We ran DFT (PBEsol) on ZrVTe$_8$ (space group P422) and found that its net magnetic moment μ is 0.07 μB per atom.

We ran DFT (PBE) on a (0001) film of Al$_2$O$_3$ (thickness ~9 Å, In replacing the outermost Al atoms) and found that its ionization potential is 4.45 eV.

We ran DFT (PBEsol) on a (001) slab of beta-SnF$_2$ (8.2 Å thick) (remark: doubtful: the cells may differ in a second way, such as a distortion that only some of them made, so their differences needn't come from the stated change) and found that its ionization potential is 5.81 eV.

When Se at the I position in KI (space group Fm$\bar{3}$m) (1 out of 16) is calculated with vdW-DF-C09, the net magnetic moment of the simulation cell (spin only) is 1 μ_B and the highest spin moment of any atom is 0.819 μ_B.

When a sheet of BN (space group P$\bar{6}$m2) (2 monolayers) is calculated with r2SCAN+rVV10, the calculated electronic band gap is 5.05 eV. Measurements on BN (P-6m2) find an optical gap of 5.83 eV (film, 1 layer, UV-vis absorption).

When Ti3MoN2 (space group Imm2) is calculated with DFT (PBEsol), the heat of formation is -1.20 eV atom⁻¹.

When the (010) surface of HfTi (space group Cm) (6.1 Å film) is calculated with DFT (PBEsol), the density of states within about 0.2 eV of the Fermi energy is 1.259 states/eV per atom.

We ran r2SCAN meta-GGA on Ta$_3$Mo$_2$WN$_6$ (space group P3) (remark: doubtful: the average over energy may be far from the value at the Fermi level itself, and can even change the other way) and found that its density of states within about 0.4 eV of the Fermi energy is 0.453 states/eV per atom.

When a (10$\bar{1}$0) slab of WAl$_5$ (space group P6$_3$22) (4.3 Å thick) is calculated with revPBE (remark: doubtful: it includes the strain energy of another functional's geometry), the specific surface energy is 1.94 J m⁻².

When a neutral Ga interstitial in InGaN2 (space group P3m1) (36-atom cell, from the pure elements) is calculated with PET-OMat-S (machine-learned potential), the E$_f$ is 4.97 eV.

We ran WC on Ga at the Bi position (site 2 of 2) in a sheet of ScBi$_2$SbTe$_6$ (1 out of 4) (remark: doubtful) and found that its ionization potential is 5.08 eV.

We ran r2SCAN+rVV10 on a sheet of 1T-VTe$_2$ (space group P$\bar{3}$m1) (4 monolayers) and found that its WF is 5.05 eV. Experiment gives VTe2 (P-3m1) a work function of 4.7 eV (film, 1 layer, (001) face, 300 K, synchrotron photoemission).

We ran r2SCAN+D3(BJ)-ATM on fergusonite YNbO4 (space group C2/c) and found that its heat of formation is -3.49 eV atom⁻¹.

When Zn$_3$NiTiSiO$_8$ (space group R3m) is calculated with CHGNet 0.3.0 (machine-learned potential), the Voigt–Reuss–Hill shear modulus is 48.73 GPa, the Hill Young's modulus E$_H$ is 132.9 GPa, the maximum zone-centre vibrational frequency of the computational cell is 728.3 cm^-1, the energy relative to the composition-weighted average of Ni$_4$TiSiO$_8$ and Zn$_4$TiSiO$_8$ in their F$\bar{4}$3m forms is -9.848 meV atom⁻¹, the Poisson's ratio ν$_H$ in the Hill approximation is 0.364 and the longitudinal acoustic velocity (polycrystalline average) is 6.635 km s⁻¹.

We ran revPBE+D3 on Al3BP4 (space group P-43m) and found that its S-wave velocity of the polycrystalline material is 4.939 km s⁻¹ and its Debye temperature from elastic constants is 621.5 K.

We ran DFT (PBEsol) on La at the Ca position in novgorodovaite (CaCH$_2$O$_3$Cl) (1 out of 4) and found that its net magnetic moment of the simulation cell (spin only) is 1 μ_B and its highest spin moment of any atom is 0.113 μ_B.

When a sheet of GeSb$_2$Se$_4$ (space group R3m) (1L) is calculated with DFT-LDA (remark: doubtful), the electron affinity (EA) is 4.79 eV.

When a neutral missing Hf atom in HfSSe (space group P3m1) (27-atom cell, μ$_i$ = μ$_i$(pure element)) is calculated with PBE+D3(BJ), the E$_f$ is 7.16 eV.

When AuAg9InBi (space group Amm2) is calculated with PW91, the calculated electronic band gap is 0.00 eV.

We ran DFT-LDA on FeMn (space group Pm-3m) (remark: doubtful: the cells may differ in a second way, such as a distortion that only some of them made, so their differences needn't come from the stated change) and found that its density of states within about 0.2 eV of the Fermi energy is 1.261 states/eV per atom.

When AlHfZrNbO$_8$ (space group I$\bar{4}$) is calculated with r2SCAN meta-GGA (remark: doubtful: the cell and its end members may not have kept one structure), the energy relative to the composition-weighted average of AlZr$_2$NbO$_8$ and AlHf$_2$NbO$_8$ in their I$\bar{4}$ forms is 0.888 meV atom⁻¹.

We ran DFT (PBEsol) on a (110) film of TiTaSi4 (about 8 Å thick (on the ordered crystal's own axes)) and found that its density of states within about 0.2 eV of the Fermi energy is 0.544 states/eV per atom.

We ran DFT (PBEsol) on PdIn (space group R$\bar{3}$m) and found that its lattice constant a is 3.109 Å and its c is 12.73 Å.

We ran DFT (PBEsol) on ordered Sc$_{0.25}$In$_{0.75}$N (space group Pm$\bar{3}$m) and found that its average volume per atom is 12.2 Å^3/atom.